DFT results

HfZr2 (#12) by r2SCAN meta-GGA → density ρ 8.80 g cm⁻³, energy of cohesion 5.92 eV/atom, DOS at the Fermi level 0.723 per eV per atom
Ba2ScGaO5 (#74) by r2SCAN meta-GGA → atomic volume 15 Å³/atom
Zr2CuSb3 (#115) by r2SCAN meta-GGA → density ρ 7.63 g cm⁻³, energy of cohesion 4.35 eV/atom, DOS at the Fermi level 0.449 per eV per atom
LiAlSe2 (lithium aluminum diselenide) (#33), V_{Al}[0] by r2SCAN meta-GGA → M_tot(with vacancy) − M_tot(pristine) 1 μB
ThN2H2(1 1 1) surface (#205) by r2SCAN+rVV10 → surface energy σ 0.8 J m-2
Rb2GeSe3 (#12), As_{Se} by r2SCAN+rVV10, against HSE06's band edges → distance of the deepest charge transition level from the closer band edge 1.03 eV, donor ionisation energy (E_C − E_D) 1.51 eV, dopant acceptor level above the valence band maximum 1.41 eV
RaBaO2 (#166) by r2SCAN meta-GGA → ΔH_f -2.6 eV/atom
NdCu3Al2 (#65) by r2SCAN meta-GGA (remark: 4f levels left out) → computed band gap 0.0 eV
NaGaO2 (sodium metagallate) (#166) by r2SCAN meta-GGA → shallow-donor binding energy in the hydrogenic effective-mass approximation 62.24 meV, a_B* of a hydrogen-like donor 11.8 Å, static permittivity ε_s in the screened Coulomb potential of a point charge 9.8
demicheleite-(I) (bismuth sulfide iodide), (1 0 1) surface by r2SCAN+rVV10 → surface energy σ 0.2 J m-2
Rb3GaO3 (#12) by HSE06 hybrid DFT → computed direct gap E_g^dir 4.09 eV
SrCa2Sb2 (#62) by r2SCAN meta-GGA → net magnetic moment μ 0.0 μ_B/atom
silicon containing 10^16 indium atoms per cm³ and grown at 1200 °C by HSE (25% exact exchange in Si, 33% in Ge) → acceptor depth 0.131 eV
GaN: GaN with 1 F, 1 O and 2 H added, and 1 Ga and 1 N removed, in charge state −1, structure 92f3f2 by r2SCAN meta-GGA → energy relative to the starting structure -0.53 eV
hBN with C on B(-1,-2) B(0,0) N(-1,-2) N(0,-1) by ΔSCF with r2SCAN (spin-purified singlet) → ZPL 3.246 eV
LiAl (Pm-3m) by r2SCAN+rVV10 → atomic volume 15 Å³/atom
CuI (cuprous iodide) (#62) by HSE06+D3 → atomic volume 26 Å³/atom [lab value: CuI (F-43m): volume 27.74 Å³/atom (diffraction)]
10^17.2 cm⁻³ Cd-doped GaSe from growth at 900 °C and anion share 1 by HSE06 defect energies in mass action → base-10 logarithm of the hole concentration per cm³ 15.90, log₁₀ of the solubility C_sol in cm⁻³ 17.39, thermodynamic supersaturation -0.0746 eV
Pt2Te3 (Pmmn) by r2SCAN+D4 → net magnetic moment μ 0.0 μ_B/atom
K3VO4·3H2O (#146) by r2SCAN meta-GGA → atomic volume 14 Å³/atom
LuRu (Pm-3m) by DFT (PBE) → atomic volume 19 Å³/atom [lab value: volume 18.45 Å³/atom (diffraction)]
20 µm thick 3C-AlGaN2 layer doped at 6 × 10¹⁵ cm⁻³ by DFT (PBEsol) → formation energy with respect to the binary compounds 16.0 meV per atom
Na2PdAs2 (#63) by r2SCAN meta-GGA → atomic volume 23 Å³/atom
La2ThGe2 (#127) by r2SCAN meta-GGA → density ρ 7.59 g cm⁻³, E_compound − E_competing phases 57 meV per atom, energy of cohesion 5.13 eV/atom, DOS at the Fermi level 0.37 per eV per atom
TiGa2 (#141) by r2SCAN meta-GGA → ΔH_f -0.5 eV/atom
full-Heusler YPd2Bi(3 3 1) surface by r2SCAN meta-GGA → vacuum work function 4.0 eV
KSrP (#62) by HSE06 hybrid DFT → computed band gap 2.3 eV
Pb3ZnSnGe4O14 (#1) by r2SCAN meta-GGA → ΔH_f -1.7 eV/atom
Ba3Mg6Bi5Sb (#156) by HSE06 hybrid DFT → computed direct gap E_g^dir 1.21 eV, density ρ 5.64 g cm⁻³, E_compound − E_competing phases 2 meV per atom
Li3Pd2H3 (#139) by r2SCAN meta-GGA → net magnetic moment μ 0.0 μ_B/atom
LiBaIn2I5 (Cmc21) by r2SCAN+rVV10 → atomic volume 38 Å³/atom
Mg2ZnO3 (P-3m1) by r2SCAN meta-GGA → density ρ 4.75 g cm⁻³, E_compound − E_competing phases 34 meV per atom, energy of cohesion 4.73 eV/atom